Calculated properties

DD-RSH-CAM with spin-orbit coupling predicts that Sc2Zr5O13 (space group R3) has a computed bandgap energy of 6.55 eV.
HSE06 predicts that Cu₂CdGeSe₂S₂ (space group No. 5) has a computed bandgap energy of 1.27 eV.
HSE06 gives PdPt8Sn7S8 (space group P1) a computed bandgap energy of 0.14 eV.
HSE06 gives ZnHfF6 (space group R-3) a computed bandgap energy of 8.73 eV.
HSE06 gives Ba₈In₈O₁₉ (space group No. 8) a computed bandgap energy of 2.51 eV.
HSE06 predicts that Al₇RhRu₈O₃₂ (space group No. 2) has a computed bandgap energy of 0.00 eV.
Experimentally, SrCu2O2 (I41/amd) has a band gap of 3.2 eV (p-type). HSE06 predicts that SrCu2O2 (space group I41/amd) has a computed bandgap energy of 3.23 eV.
HSE06 gives potassium metathiosilicate (K₂SiS₃) (space group No. 2) a computed bandgap energy of 3.99 eV.
r2SCAN gives Ta2N3 (space group P21/m) (no spin) a computed bandgap energy of 0.00 eV.
G0W0 with spin-orbit coupling predicts that ZnBe₃Te₄ (space group No. 215) has a computed bandgap energy of 2.87 eV.
HSE06 predicts that Y₅AuSe₄ (space group No. 87) has a computed bandgap energy of 0.00 eV.
When Sr2Mg(BO3)2 (C2/m) is measured, the optical gap is 7.21 eV (single crystal, UV cut-off edge in transmission). HSE06 predicts that Sr2Mg(BO3)2 (space group C2/m) has a computed bandgap energy of 6.59 eV.
HSE06 predicts that RbAlTi3O8 (space group Cm) has a computed bandgap energy of 4.26 eV.
PBE0 predicts that Pb₈Ge₇MoF₄₈ (space group No. 2) has a computed bandgap energy of 3.26 eV.
Experimentally, Cd2ZnSe3 (alloy, P63mc) has a band gap of 1.99 eV (295 K, photoluminescence). HSE06 predicts that Cd₂ZnSe₃ (space group No. 44) has a computed bandgap energy of 1.67 eV.
r2SCAN gives CoNiSi₃ (space group No. 186) a computed bandgap energy of 0.00 eV.